Simulation summary

In experiments on FeSi2 (Cmce), the volume is 12.54 Å³/atom (diffraction). Calculations on FeSi2 in Cmce with DFT (r2SCAN) yield an average volume per atom of 12.2 Å^3/atom.